| crystal | symmetry | system | method | remark | result | expt. |
|---|---|---|---|---|---|---|
| O3-sodium cobalt oxide | - | under uniaxial strain of -4.5% in the [0001] direction | PBEsol | - | lowest optical phonon at the zone centre (negative if imaginary) 226.5 cm⁻¹ | - |
| NaY₂FeO₆ | R3̄, rhombohedral | under uniaxial strain of +3% in the [0001] direction, other dimensions fixed | HSE06 | - | magnetic moment 0.30 μB/atom | - |
| In₃Al₃N₄P₂ | Cm, monoclinic | - | PBE | - | density of states within about 0.4 eV of the Fermi level 0.076 states/eV per atom | - |
| Pb2ZrTiO6 | I4/m | - | HSE06 | - | calculated band gap 3.45 eV | - |
| MnCoPdNi | Pmm2 | - | LDA | - | density of states within about 0.2 eV of the Fermi level 1.060 states/eV per atom; mean Fermi velocity 2.227 10⁵ m/s; spin polarisation near the Fermi level -37.94 %; largest spin moment on one atom 3.266 μB | - |
| InPO₄ (indium orthophosphate) | P3₁21, trigonal | [11̄00]–[112̄0] shear strain: +1.5% | r2SCAN+rVV10 | doubtful: the result may have an error that comes from the set-up or the analysis | hole mass (harmonic mean over directions) 6.012 m_e | - |
| Cd₂AsI | P6̄m2, hexagonal | pressure: 0.5 GPa | PBEsol | - | density of states within about 0.2 eV of the Fermi level 0.248 states/eV per atom; mean Fermi velocity 5.253 10⁵ m/s | - |
| Hf₂SSe₃ | P3m1, trigonal | (0001) in-plane biaxial strain of -1% | GW (G0W0@PBE) | - | calculated band gap 0.77 eV | unstrained Hf2SSe3 (alloy, P-3m1): band gap 1.35 eV (300 K, optical absorption edge) |
| Zn₂SeTe | Pmc2₁, orthorhombic | - | MACE-MPA-0 (machine-learned potential) | - | volume 26.7 Å³/atom | - |
| HfWO₅ | Pm, monoclinic | [010]–[001] shear strain: +2.4% | r2SCAN | - | calculated band gap 2.00 eV | - |
| SnSi₇C₈ | P3m1, trigonal | - | GFN1-xTB (tight binding) | - | hole mass (harmonic mean over directions) 1.240 m_e; shear modulus (Hill average) 125.9 GPa; Young's modulus (Hill average) 312.5 GPa; elastic constant C11 396.9 GPa; elastic constant C12 126.9 GPa | - |
| GaAlP₂ | P3m1, trigonal | under uniaxial strain of +1.5% in the [112̄0] direction | PBE | without LO-TO splitting | highest zone-center phonon 433 cm-1 | - |
| BN | - | sheet | MACE-MPA-0+D3(BJ) (machine-learned potential) | - | mean in-plane Young's modulus of the sheet 174.6 N/m | - |
| FeLa₂BiO₆ | R3̄, rhombohedral | - | r2SCAN | - | largest spin moment on one atom 4.089 μB | - |
| In₃GaN₄ | P3m1, trigonal | (0001) in-plane biaxial strain of +1.5% | PET-OMat-S (machine-learned potential) | - | energy relative to the unstrained cell 5.126 meV/atom; mean in-plane stress, positive in tension 3.596 GPa | - |
| Nb2CN | R-3m | +2% biaxial strain in the (10-10) plane | PET-OMat-S (machine-learned potential) | - | energy relative to the unstrained cell 14.02 meV/atom; mean in-plane stress, positive in tension 9.522 GPa | - |
| C15 ZrFe₂ | Fd3̄m, cubic | - | r2SCAN | - | elastic constant C44 95.35 GPa; largest spin moment on one atom 2.514 μB; Poisson's ratio (Hill average) 0.238; longitudinal speed of sound in a polycrystal 5.753 km/s; transverse speed of sound in a polycrystal 3.373 km/s; elastic Debye temperature 452.3 K | ordered moment 2.11 μB (for Fe, leaving out a diffuse negative magnetisation, at 4.2 K, by polarised neutron diffraction, on a single crystal), Poisson's ratio 0.26 (polycrystal, derived from the sound-velocity E and G of Okada et al.), longitudinal speed of sound 5.67 km/s (on a polycrystal), transverse speed of sound 3.14 km/s (on a polycrystal), Debye temperature 432 K (polycrystal, from elastic constants, from sound velocities) |
| InGa₂As₃ | P6₃mc, hexagonal | - | r2SCAN | - | density 5.382 g/cm³; mean distance to the nearest neighbour 2.486 Å; lattice constant a 4.096 Å; lattice constant c 20.34 Å; mean distance from the As site to its 4 nearest neighbours 2.522 Å | - |
| GeSi₃O₈ | C2/m, monoclinic | - | PBE | - | volume 8.5 Å³/atom | - |
| cubic indium digermanate | - | under uniaxial strain of -1.2% in the [111] direction | HSE06@PBE | - | calculated band gap 2.71 eV | unstrained In2Ge2O7 (C2/m): band gap 4.43 eV |
| pyrochlore Lu2Ge2O7 | Fd-3m | - | PBE | - | density 8.348 g/cm³; mean distance to the nearest neighbour 1.980 Å; lattice constant a 9.886 Å; mean distance from the Lu site to its 2 nearest neighbours 2.140 Å | - |
| CoZnTe₂ | P4̄m2, tetragonal | (001) in-plane biaxial strain of +3% | CHGNet 0.3.0+D3(BJ) (machine-learned potential) | - | highest zone-centre vibration of the computed cell 189.7 cm⁻¹; energy relative to the unstrained cell 4.048 meV/atom; mean in-plane stress, positive in tension 0.811 GPa | - |
| alpha-HFeO₂ | - | (010) in-plane biaxial strain of +2% | SevenNet-0 (machine-learned potential) | - | energy relative to the unstrained cell 4.740 meV/atom; mean in-plane stress, positive in tension 4.104 GPa | - |
| ScInAlN₃ | P3m1, trigonal | - | optB88-vdW | - | shear modulus (Hill average) 118.3 GPa; Young's modulus (Hill average) 294.9 GPa; elastic constant C11 375.9 GPa; elastic constant C12 120.9 GPa; elastic constant C13 84.16 GPa | - |
| CsAgO | I4/mmm, tetragonal | under uniaxial strain of +0.75% in the [100] direction | PBEsol | - | lattice constant c 6.137 Å; density 5.390 g/cm³; mean distance to the nearest neighbour 2.341 Å; shortest distance from Cs to its first shell of neighbours 2.950 Å; longest distance from Cs to its first shell of neighbours 3.077 Å; mean transverse strain -0.223 % | unstrained CsAgO (I4/mmm): a = 10.243, c = 6.168 Å (diffraction); unstrained CsAgO (KAgO type, I-4): density 5.26 g/cm³ (X-ray density) |
| VRu₅Co₄ | P4/mmm, tetragonal | - | revPBE | doubtful: it includes the strain energy of another functional's geometry | formation energy 0.21 eV/atom | - |
| LiReSbBi | I4/mmm | - | PBEsol | - | lattice constant a 4.057 Å; lattice constant c 20.75 Å; density 10.19 g/cm³; mean distance to the nearest neighbour 2.860 Å | - |
| TaNb₃N₄ | Pmm2, orthorhombic | - | PBE | doubtful | hole mass (harmonic mean over directions) 0.858 m_e | - |
| LuTe₂ | P4/nmm, tetragonal | - | r2SCAN | - | density of states within about 0.2 eV of the Fermi level 0.149 states/eV per atom | - |
| SiC (carborundum) | P6̄m2, hexagonal | - | LDA | - | elastic constant C33 559.6 GPa; elastic constant C44 112.8 GPa; Poisson's ratio (Hill average) 0.178; longitudinal speed of sound in a polycrystal 11.77 km/s; transverse speed of sound in a polycrystal 7.367 km/s; elastic Debye temperature 1099 K | SiC (3-layer polytype, F-43m): Debye temperature 1110 K (calorimetric, T→0 limit from published cryogenic heat capacities); SiC (phase not stated): Poisson's ratio 0.17 (single crystal), longitudinal speed of sound 12.2 km/s (ceramic, average over several tests, plate impact tests), transverse speed of sound 7.43 km/s (ultrasonic) |
| HfSn₃S₈ | - | nanosheet | HSE06@PBE | - | electron affinity 5.53 eV | - |
| SnGe | P6₃mc, hexagonal | under uniaxial strain of +1.2% in the [0001] direction | PBEsol | - | calculated band gap 0.00 eV | - |